First-principles data

Formula, Symmetry, Case, Functional, Result, lab value
BeZnSi2P4, I-42m, -, evGW0, theoretical band gap 1.83 eV, -
ErNi3Al9, R32, -, r2SCAN, volume 15.8 Å³/atom, volume = 16.05 Å³/atom (diffraction)
Cd3Te2S, Cc, -, "an independent-particle absorption spectrum (r²SCAN, shifted to HSE06's gap)", theoretical height of the onset of absorption above the band gap 0.09 eV; birefringence at 589 nm 0.041; refractive index at 589 nm 2.85, -
CsSrBr3, Pnma, carriers: electrons, "a model fitted to full electron-phonon transport (PBEsol, on bands fitted to HSE06's)", "best power factor with electrons, as a mean over directions, by a model fitted to full matrix elements 1.4 μW/(cm K²)", -